Simulation summary

At the vdW-DF-cx level, monoclinic TaZrTe4 [No. 10] shows a V/N of 28.0 Å3/atom.

At the SevenNet-0 (machine-learned potential) level, Rb2ScInF6 [Fm-3m] shows a V/N of 20.3 Å3/atom.

According to WC, α-dirhodium trioxide has a V/N of 10.5 Å3/atom.

In experiments on HfGeO4 (I41/a), the volume is 10.34 Å³/atom (diffraction). According to PBEsol, orthorhombic hafnium germanate [No. 65] has a V/N of 11.0 Å3/atom.